First-principles data

Within WC, tetragonal SrPbSn2O6 (I-42m, #121) is found to have a conduction-band effective mass of 0.41 m_e. Within HSE06+D3(BJ), triclinic C5H5N3O (P-1, #2) (at a pressure of 2 GPa) is found to have a minimum optical phonon frequency ω_min at the Γ point (imaginary modes negative) of 62.50 cm⁻¹. ScGaNb2O8 (P-1) was studied in DFT-r2SCAN (remark: doubtful), where its conduction-band effective mass equals 1.88 m_e. monoclinic Ni7Zn3 (C2/m, #12) (at the lattice parameters of Ni7Cu3) was studied in DFT-PBEsol, where its ⟨dNN⟩ equals 2.443 angstrom and its average distance from the Zn site to its 12 nearest neighbors equals 2.473 angstrom. BaZnCd6 (P4/mmm) (-1% biaxial strain in the (110) plane) was studied in PET-MAD-S 1.6 (machine-learned potential), where its total energy per atom referenced to zero strain equals 0.852 meV atom⁻¹ and its mean biaxial stress (tension positive) equals -0.549 GPa. C6N12O16 (P21/c) was studied in PET-OMAD-S+D3(BJ) (machine-learned potential), where its atomic volume equals 12 Å³ per atom. When C6N12O16 (P21/c) is measured, the volume is 12.14 Å³/atom (298 K, diffraction). Within HSE06+D3(BJ), C3H6N8 (P-1) (at 4 GPa) is found to have a calculated lowest direct bandgap of 5.224 eV. monoclinic NbVPd10 (C2/m, #12) was studied in DFT-PBEsol, where its total magnetic moment per atom equals 0.1 μ_B/atom.